Crystal & Symmetry & Method & Result & experimental value \\
\hline
Zr2W3Re & R-3m, No. 166 & DFT (LDA) & E_f -0.20 eV per atom & - \\
V3S & P42/nbc & DFT-r2SCAN & V/N 12.4 Å³/atom & V3S (I-42m): volume = 12.86 Å³/atom (diffraction) \\
Zr4Fe6AlSi & P-3m1, No. 164 & DFT-r2SCAN & magnetic moment 0.00 μB/atom & - \\
CsAgHfSe2S & P21/m, No. 11 & a fit to the RPA's screening (on r²SCAN's bands) & reciprocal screening length 1.23 Å⁻¹ & - \\
Sc2NH2 & R-3m, No. 166 & vdW-DF-cx & E_f -1.13 eV per atom & - \\
calcite-type vanadium(III) borate & R-3c, No. 167 & r²SCAN+U & modulus of rigidity 96 GPa; Young's modulus 250 GPa & - \\
LuB2C2 & P4/mbm & DFT-r2SCAN & magnetic moment 0.00 μB/atom & - \\
HfTi2Ir5 & Amm2, No. 38 & DFT-r2SCAN & decomposition energy (negative if stable) 1 meV/atom; total DOS at the Fermi energy 0.48 per eV per atom & - \\
NaWSiBP4 & R3m & DFT-HSE06 & calculated band gap 0.75 eV & - \\
Mn6Co13 & R-3, No. 148 & DFT-r2SCAN & calculated band gap 0.00 eV & - \\
Zr9In4C6 & P63/mmc & DFT-r2SCAN & crystal density 6.87 g cm⁻³; decomposition energy (negative if stable) 5 meV/atom; cohesive energy 6.46 eV per atom; total DOS at the Fermi energy 0.26 per eV per atom & - \\
(021) Ru2Ge3 surface & Pbcn, No. 60 & RPBE & E_ad of H using RPBE -0.22 eV; E_ad of S using RPBE -1.02 eV; RPBE adsorption energy of H relative to that of S 0.80 eV & - \\